First-principles data

When intermetallic InAlBi$_2$ (Pmn2$_1$) is calculated with DFT (PBEsol), the density is 6.675 g/cc and the mean nearest-neighbour (NN) spacing is 2.784 Å.

We ran HSE06 hybrid DFT on strontium orthostannate (P2$_1$/c) (uniaxial strain ∥ [010]: +1.6%, transverse dimensions constant) and found that its computed smallest valence-to-conduction band gap at the same k-point is 4.008 eV. In the lab, unstrained Sr2SnO4 (Cmce) shows an optical gap of 4.6 eV (roughly, at an unstated temperature, by optical absorption).